When cubic WO2 (Fm-3m) (under an applied pressure of 5 GPa) is calculated with LDA, the volume is 9 Å3/atom. Experimentally, WO2 (P21/c) at ambient pressure has a volume of 11.09 Å³/atom (diffraction). We ran PBEsol on Ti4B2PSe (P-6m2) and found that its volume is 13 Å3/atom. When rhombohedral In4N2PAs (R3m) is calculated with r2SCAN, the volume is 21 Å3/atom. We ran MACE-MPA-0 (machine-learned potential) on hexagonal Ti3AuN2 (P63/mmc) and found that its volume is 12 Å3/atom.